First-principles data

| crystal | symmetry | system | theory | remark | highest optical phonon frequency at Γ [cm-1] | experimental value |
|---|---|---|---|---|---|---|
| Sc2InN3 | I4/mmm | - | DFT-PBEsol | without LO-TO splitting | 575 | - |
| InLiO | P4/mmm | - | DFT-PBE | without LO-TO splitting | 360 | - |
| Rb2CaH4 | I4/mmm | - | PET-MAD-S 1.6 (machine-learned potential) | without LO-TO splitting | 1169 | - |
| zinc-blende CdS | - | uniaxial strain ε = +0.75% along [111] | DFT-PBE | without LO-TO splitting | 217 | CdS (F-43m): highest zone-centre phonon 246 cm⁻¹ (film, 4.1 nm, 100 K, in situ resonant Raman) |
| ZrS2 | Fm-3m | - | DFT-PBEsol | without LO-TO splitting | 262 | ZrS2 (P-3m1): highest zone-centre phonon 335 cm⁻¹ (Raman at room temperature) |
| AlB2 | P6/mmm | +2.25% biaxial strain in the (10-10) plane | DFT-PBEsol | without LO-TO splitting | 975 | unstrained AlB2 (hexagonal AlB2-type, P6/mmm): highest zone-centre phonon 980 cm⁻¹ (Raman scattering) |
| CaGaGeH | P3m1 | +2% biaxial strain parallel to (0001) | DFT-r2SCAN | without LO-TO splitting | 1258 | - |
| CdHgSe2 | P-4m2 | - | DFT-PBE | without LO-TO splitting | 167 | - |
| YAlO3 | R-3c | - | DFT-PBEsol | without LO-TO splitting | 763 | - |
| SnGeO4 | Cmmm | - | TPSS | without LO-TO splitting | 780 | - |
| inverse Heusler Mn2CoAl | F-43m | - | DFT-r2SCAN | doubtful; without LO-TO splitting | 335 | - |
| Ti2N2S | Cmc21 | - | SevenNet-l3i5+D3(BJ) (machine-learned potential) | without LO-TO splitting | 730 | - |